{"formula": "rhombohedral Ti4Co7Sn6", "sg": "R-3m, No. 166", "xc": "r2SCAN", "volume [Å³ per atom]": 16}
{"formula": "monoclinic CrTi6S12", "sg": "C2/m, No. 12", "xc": "r2SCAN", "volume [Å³ per atom]": 19}
{"formula": "tetragonal PdAg", "sg": "I4_1/amd, No. 141", "xc": "r2SCAN", "volume [Å³ per atom]": 16}
{"formula": "monoclinic Rb3PrTb2S6", "sg": "C2/m, No. 12", "xc": "r2SCAN+rVV10", "volume [Å³ per atom]": 28}
{"formula": "Ti3NbAl2", "sg": "P-3m1", "xc": "r2SCAN", "volume [Å³ per atom]": 17}
{"formula": "orthorhombic Na2GeBr4", "sg": "Pbam, No. 55", "xc": "r2SCAN+rVV10", "volume [Å³ per atom]": 28}
{"formula": "orthorhombic CrPO4", "sg": "Pnma, No. 62", "xc": "r2SCAN+U", "volume [Å³ per atom]": 11, "lab value": "CrPO4 (Imma): volume = 11.74 Å³/atom (diffraction)"}
{"formula": "orthorhombic Fe3Ni", "sg": "Immm, No. 71", "xc": "r2SCAN", "volume [Å³ per atom]": 12}
{"formula": "tetragonal Fe3Rh4Ge", "sg": "P4/mmm, No. 123", "xc": "r2SCAN", "volume [Å³ per atom]": 13}
{"formula": "monoclinic Ca2Mn2C3", "sg": "C2/m, No. 12", "xc": "r2SCAN", "volume [Å³ per atom]": 13}
{"formula": "monoclinic PtSb", "sg": "P2_1/m, No. 11", "xc": "r2SCAN", "volume [Å³ per atom]": 20, "lab value": "PtSb (P63/mmc): volume = 20.20 Å³/atom (diffraction)"}
{"formula": "orthorhombic Ti5AuZn6", "sg": "Immm, No. 71", "xc": "r2SCAN", "volume [Å³ per atom]": 15}
{"formula": "trigonal CmH2Cl", "sg": "P-3m1, No. 164", "xc": "r2SCAN+rVV10", "volume [Å³ per atom]": 15}
{"formula": "monoclinic AgMnP2Se6", "sg": "C2, No. 5", "xc": "r2SCAN+rVV10", "volume [Å³ per atom]": 24}
{"formula": "monoclinic SrAu2Al3", "sg": "C2/m, No. 12", "xc": "r2SCAN", "volume [Å³ per atom]": 20}
{"formula": "tetragonal VRh2Au2", "sg": "I4/mmm, No. 139", "xc": "r2SCAN", "volume [Å³ per atom]": 15}
{"formula": "monoclinic Fr3CeF7", "sg": "Cm, No. 8", "xc": "r2SCAN+U", "volume [Å³ per atom]": 26}
{"formula": "trigonal BaSnP2Se8", "sg": "P-3, No. 147", "xc": "r2SCAN+rVV10", "volume [Å³ per atom]": 26}
{"formula": "orthorhombic BaRhAs2", "sg": "Fmm2, No. 42", "xc": "r2SCAN", "volume [Å³ per atom]": 24}
{"formula": "Ba3Zn9Ga2", "sg": "Immm", "xc": "r2SCAN", "volume [Å³ per atom]": 24}
{"formula": "cubic ordered Mg0.25Cd0.75Te", "sg": "P-43m, No. 215", "xc": "r2SCAN+rVV10", "volume [Å³ per atom]": 34}
{"formula": "tetragonal NbO(PO4)", "sg": "P4/n, No. 85", "xc": "r2SCAN", "volume [Å³ per atom]": 12, "lab value": "volume = 11.97 Å³/atom (298 K, diffraction)"}
{"formula": "monoclinic MgAg2Au6", "sg": "C2/m, No. 12", "xc": "r2SCAN", "volume [Å³ per atom]": 18}
{"formula": "tetragonal Hf2TaRu5B2", "sg": "P4/mbm, No. 127", "xc": "r2SCAN", "volume [Å³ per atom]": 14}
{"formula": "orthorhombic Mg5Pt6Ag", "sg": "Immm, No. 71", "xc": "r2SCAN", "volume [Å³ per atom]": 16}
{"formula": "monoclinic Sb3Te2S2", "sg": "C2/m, No. 12", "xc": "r2SCAN+rVV10", "volume [Å³ per atom]": 29}
{"formula": "tetragonal TiNiPt6", "sg": "P4/mmm, No. 123", "xc": "r2SCAN", "volume [Å³ per atom]": 15}
{"formula": "C10H16Ga2", "sg": "P21/c", "xc": "r2SCAN+rVV10", "volume [Å³ per atom]": 9}
{"formula": "monoclinic RbLuNiS3", "sg": "P2_1/m, No. 11", "xc": "r2SCAN+rVV10", "volume [Å³ per atom]": 25}
{"formula": "orthorhombic WCoB", "sg": "Pnma, No. 62", "xc": "r2SCAN", "volume [Å³ per atom]": 10, "lab value": "volume = 10.20 Å³/atom (diffraction)"}
{"formula": "tetragonal Dy5Tl3", "sg": "I4/mcm, No. 140", "xc": "r2SCAN", "volume [Å³ per atom]": 29}
{"formula": "rhombohedral Sn5O(PO4)6", "sg": "R-3, No. 148", "xc": "r2SCAN", "volume [Å³ per atom]": 15}